First-principles data

[PBEsol on HSE06 geometries] InGaZnO₄ (indium gallium zinc oxide) (P2/m), Ga-on-Zn antisite next to a Zn vacancy, Ga and Zn ordered in rows, charge 0, spin 1/2, about Cs symmetry, nucleus: O with 1 Zn at 2.02 Å and 3 In at 2.15 to 2.19 Å, 2.71 Å from the atom with the most spin (remark: this charge is never the stable one): isotropic hyperfine interaction with the oxygen-17 nucleus = 1.83 MHz, ¹⁷O anisotropic HFCC A_aniso (A∥ = A_iso + 2A_aniso) = -10.6 MHz, Voronoi spin population of the atom = 0.063 electrons
[CCSD(T)//ωB97X-D3(BJ)] the gas-phase dissociative ionization e⁻ + RuF5 → RuF4 + F⁺ + 2 e⁻ (remark: not checked against measurements; some of this molecule's thresholds have a large triples correction): 0 K thermochemical limit for the reaction = 19.80 eV
[harmonic transition-state theory on rev-vdW-DF2] Ti(CH₃)Br₃* + H* → TiBr₃* + CH₄* on γ-TiAl(110) (Al termination) (remark: this method missed its lab check on barriers; a much lower path may exist): log10 of the forward reaction rate per site in s⁻¹ at unit coverages and 200 °C = -2.2, log10 of the forward reaction rate per site in s⁻¹ at unit coverages and 300 °C = 0.5, log10 of the forward reaction rate per site in s⁻¹ at unit coverages and 400 °C = 2.5, base-10 logarithm of the per-site reverse rate constant in s⁻¹ at 300 °C and unit coverages = -0.7
[r2SCAN on HSE06 geometries] anatase TiO2 (I41/amd), Al on Ti's site, charge 0, spin 1/2, about Cs symmetry, nucleus: O with 2 Ti at 1.88 to 2.00 Å and 1 Al at 1.89 Å, 2.65 Å from the atom with the most spin, mean of 2 alike (remark: a lower, rearranged state exists; in a test radical the isotropic part was over 25% off the all-electron value): isotropic hyperfine interaction with the oxygen-17 nucleus = -11.2 MHz, ¹⁷O anisotropic HFCC A_aniso (A∥ = A_iso + 2A_aniso) = -8.17 MHz
[PBEsol on r2SCAN+rVV10 geometries] short-circuited thin-film capacitor of (001)-oriented P4mm BaTiO₃ contacted by the RuO₂ planes of two SrRuO₃(001) electrodes, BaO-terminated film of 13 cation planes, cubic perovskite SrRuO₃ electrodes coherently strained to the film, sharp interfaces, monodomain (remark: the same calculation in r2SCAN+rVV10 missed its lab check; sensitive to spin; a band edge may be pinned at the Fermi level; includes any change in the interface's bonding): ferroelectric modulation of the electron barrier height (polarisation away from minus towards the electrode) = 0.49 eV
[HSE06 hybrid DFT] polar Pca2₁ phase of Hf₀.₅Zr₀.₅O₂ with 6.25 cat.% Sc and 6.25 cat.% Ta, stress-free, Hf₁₄Zr₁₄Sc₂Ta₂O₆₄ SQS supercell, one configuration (remark: not checked against measurements): Hill-averaged bulk modulus = 208 GPa, shear modulus (Voigt–Reuss–Hill average) = 112 GPa
[PBE0-D3(BJ)//ωB97X-D3(BJ)] gaseous PtOBr⁺, triplet, cation of: bromooxoplatinum: electronic energy of the S = 2 state relative to the S = 1 state = 0.81 eV
[r2SCAN on r2SCAN+rVV10 geometries] α-cristobalite SiO2(101) with 4.9 single silanols per nm², Hf atom (in AlCl3HHfO2; bonded to O and 3 Cl, and to O of the surface) of the adsorbed product of the step Al-O-H* + HfCl4 → Al-O-HfCl3* + HCl (earlier: AlMe3 monomer binds at O-H and loses Me as CH4, then H2O replaces the grafted group's Me with OH, releasing CH4 (twice)), coverage 0.61 per nm² (remark: the product may have lower forms): Hf Bader charge (ground state) = 2.45 e, Bader charge of Hf with the core hole (hole charge included) = 2.52 e, core-hole-induced increase in the adsorbate's Bader electron count (overestimates CT) = 0.15
[ωB97M-V//ωB97X-D3(BJ)] SbCl(SH) + Cl⁺ + 2e⁻ channel in the electron ionization of gas-phase SbCl₂(SH) (remark: not checked against measurements): 0 K thermochemical limit for the reaction = 16.32 eV
[optB88-vdW on rev-vdW-DF2 geometries] bare Ag(111) surface, ordered monolayer of the thiol C6H6S (R-SH → RS* + ½ H2, R = phenyl), 3.97 molecules/nm², 2 per cell (remark: not checked against measurements; without the metal adatoms that real thiolates bind): energy change per molecule on reaction of the gas with the uncoated surface (negative if energy is released) = -1.12 eV
[r2SCAN ΔSCF on r2SCAN+rVV10 geometries] clean CoSi₂(111) surface with Si–Co–Si trilayer termination, C atom (in CH3; bonded to 3 H, and to Si of the surface) of reacted ZnMe2 (split into CH3Zn (on Co) and CH3 (on Si)), adsorbate coverage of 0.91 per nm² (remark: its lab check passed, but had no case like this; other products may be lower): C 1s XPS peak position on a Fermi-referenced binding-energy scale calibrated with one measured line = 283.16 eV
[ωB97X-D3(BJ)] gaseous ZrBr4⁺, doublet, cation of: zirconium tetrabromide: Hirshfeld charge q(Zr) = 0.65 e, lowest net atomic charge on Br from Hirshfeld population analysis = 0.01 e, most positive bromine Hirshfeld atomic charge = 0.16 e, net Hirshfeld spin population at the Zr site = -0.01, minimum stockholder (Hirshfeld) spin population at an individual Br atom = 0.00, maximum Hirshfeld atomic spin population for Br = 0.50
[PBE0-D3(BJ)//ωB97X-D3(BJ)] gas-phase dissociative electron attachment e⁻ + AlCl(OtBu) → AlCl + OtBu⁻ (remark: not checked against measurements): 0 K thermochemical limit for the reaction = 1.22 eV
[transition-state theory on r2SCAN+rVV10] clean Ru(0001) surface, MoCl5 adsorbed on a full inhibitor layer of acetylacetone (enol) (bound by Hacac → C5H7O2* + ½ H2; 2.5 per nm²), 1.57 nm² periodic slab model (remark: not checked against measurements; it binds more strongly between the inhibitors; the adsorbed precursor is ionized, so this holds only at about one per cell; with estimated vibrations): Arrhenius activation energy E_a,des for desorption of the intact molecule, T = 400 °C = 1.89 eV, log10 A (s⁻¹), molecular desorption, 400 °C = 16.8, log10 of the rate constant for non-dissociative desorption in s⁻¹ at 250 °C = -1.4, log10 of the rate constant for non-dissociative desorption in s⁻¹ at 400 °C = 2.7, log10 of the rate constant for non-dissociative desorption in s⁻¹ at 550 °C = 5.3
[HSE06 on r2SCAN+rVV10 geometries] unsupported (010) nanosheet comprising 6 cationic layers of orthorhombic Pca21-ZrO₂, bulk P along [001], H₂O surface density of 4 per 27 Å² on each of the two faces (remark: the same calculation in r2SCAN+rVV10 missed its lab check): surface energy per unit area (mean of both faces, relative to the crystal and free H2O at 0 K) = -0.61 J m-2, reaction energy per H₂O taken up by the bare film (negative if exothermic) = -0.987 eV
[LAK + defect scattering theory] Ru2Al3 (I4/mmm), off-center N on Ru's site (remark: not checked against measurements): average residual resistivity per at.% over crystal directions, dilute limit = 56.4 μΩ cm per at.%
[r2SCAN+rVV10] the 180° domain wall on (21-30) in wurtzite BN, an IDB* with a kink every 2½ cells, whose step moves those kinks, at +4% biaxial strain across the polar axis: mean bond distance around B atoms in the domain interior = 1.603 angstrom, average boron bond length at the domain wall = 1.598 angstrom, average bond distance around B in the transition state of domain-wall migration = 1.594 angstrom
[RPBE//rev-vdW-DF2] reaction SiF* + H* → HF* + Si* on Mo/Si-terminated tetragonal MoSi2(110) (remark: a lower path, on which other bonds change too, may exist): activation barrier with respect to the separately adsorbed reactants = 2.04 eV
[DFT (PBEsol)] Lu₈Te (lutetium telluride) (P-62m), r²SCAN geometry: specific Sharvin conductance, (0001) plane = 0.517 ×10¹⁵ S/m², specific Sharvin conductance, (10-10) plane = 0.221 ×10¹⁵ S/m², specific Sharvin conductance, (11-20) plane = 0.222 ×10¹⁵ S/m², specific Sharvin conductance, (10-11) plane = 0.485 ×10¹⁵ S/m²
[a collision-limit estimate on ωB97M-V//PBE0-D3(BJ)] gas-phase reaction InF3(CO) → InF3 + CO (remark: not checked against measurements): maximum possible log10 k∞ at 200 °C, k∞ in s⁻¹ = 11.5, maximum possible log10 k∞ at 300 °C, k∞ in s⁻¹ = 12.4, maximum possible log10 k∞ at 400 °C, k∞ in s⁻¹ = 13.0
[HSE06 ΔSCF on r2SCAN geometries] non-crystalline In–Ga–Zn oxide with [In]:[Ga]:[Zn] = 5:1:3, Zn atom (with a share of the trapped electrons; neighbours O at 1.93, 2.13 and 2.35 Å; nearest metal In at 2.79 Å; 1.62 Å from the defect) at an O vacancy (charge 0; the missing O was bonded to 3 In and 1 Zn; nearest metals Zn at 1.6 Å, In at 2.0 Å, In at 2.2 Å, In at 2.4 Å and In at 3.6 Å) (remark: not checked against measurements; a learned potential made the glass; it may ionize in a larger cell): Zn 2p core-level binding energy shift relative to the Zn average in the defect-free film = 0.08 eV
[r2SCAN on r2SCAN+rVV10 geometries] bare Cu(111), O atom (bonded to S, and to Cu of the surface) of intact adsorbed SO2, coverage 1.14 per nm²: O Bader charge (ground state) = -1.21 e, Bader charge of O with the core hole (hole charge included) = -0.78 e, core-hole-induced increase in the adsorbate's Bader electron count (overestimates CT) = 0.74
[optB88-vdW//rev-vdW-DF2] CH₃CH(C)NC(CH₃)O/Co(0001) adsorption system (remark: the same calculation in rev-vdW-DF2 missed its lab check): formation energy with CH₄(g), NH₃(g), H₂O(g) and H₂(g) as reference species = 4.52 eV
[B2GP-PLYP-D3(BJ)//ωB97X-D3(BJ)] dissociative attachment of a free electron to ScF₂ (gas phase, products ScF⁻ and F) (remark: not checked against measurements): 0 K thermochemical limit for the reaction = 5.73 eV
[HSE06 on r2SCAN geometries] non-crystalline In–Ga–Zn oxide with [In]:[Ga]:[Zn] = 4:1:1, O atom (bonded to 4 In; 3.29 Å from the defect) at an O vacancy (charge 0; the missing O was bonded to 3 In and 1 Ga; nearest metals Ga at 1.5 Å, In at 1.8 Å, In at 2.3 Å, In at 2.8 Å and In at 3.8 Å) (remark: such values missed their lab check; a learned potential made the glass): electric quadrupole coupling constant C_Q of the O-17 nucleus = -2.23 MHz
[ωB97M(2) with measured sublimation enthalpies and rev-vdW-DF2's formation energy of the solid] reaction 2 Ni(tmeda)Cl2(g) + 4 Si2Cl6(g) → Ni2Si(s) + 2 tmeda(g) + 7 SiCl4(g), tmeda: tetramethylethylenediamine (remark: the same calculation in ωB97M-V missed its lab check): enthalpy change of the reaction at 298 K = -2.59 eV
[ωB97X-D3(BJ)] gaseous SiCl(CH3)2(OCH3): total dipole moment = 1.84 D
[rev-vdW-DF2] Pt2Al (Pnma): heat of formation = -0.85 eV/atom; vs measured: Pt2Al (Pmma): formation enthalpy = -264 kJ/mol (quoted from the de Boer 1988 and Pretorius 1991 compilations)
[ωB97M-V//r2SCAN+rVV10] fluorinated rutile SnO2(110), with 4.7 terminal F and 4.7 bridging F per nm², etch step *SnF + *O + HF(g) + H2O(g) → *SnF-F + *O-H + H2O(g) (HF splitting its H-F bond over SnF and O, with H2O as the proton's relay), 1.29 nm² cell (remark: not checked against measurements; a barrierless path may exist; a higher saddle may lie on the way; sensitive to the slab's thickness; the products lie above the transition state; the saddle covers only a later part of the step): barrier height measured from the initial state of the reaction path = 0.15 eV, E_TS relative to the separated reactants = -0.96 eV
[HSE06 (partly with r2SCAN force constants) + T-matrix and Boltzmann transport] 3C-SiC, Ti interstitial defect, defect charge +4, concentration 1e20 cm⁻³, carrier-phonon scattering not included (remark: the same calculation in r2SCAN missed its lab check on dopants that give free carriers; the defect's scattering is probably a little low; may not be converged in the phonon mesh; from a small supercell, whose images affect the defect strongly): κ_ph at T = 200 K = 351 W/(m·K), κ_ph at T = 400 K = 181 W/(m·K), κ_ph at T = 600 K = 128 W/(m·K)
[transition-state theory on optB88-vdW//r2SCAN+rVV10] pristine (100) surface of TiN, reaction benzotriazole → C6H4N3* + H* (by N-H scission, with the H going to the surface's N), 1.16 nm² surface unit cell, gas-phase pressure of 10 Pa (remark: r2SCAN+rVV10 missed its lab check on sticking probabilities; with estimated vibrations): log10(k/s⁻¹) from the adsorbed state at 250 °C = 8.6
[a collision-limit estimate on ωB97M(2)//PBE0-D3(BJ) with Lindemann falloff] gas-phase reaction Br2 → 2 Br (remark: not checked against measurements): log₁₀ k_ub (s⁻¹), upper bound at T = 300 °C and p(N₂) = 100 Pa = -9.6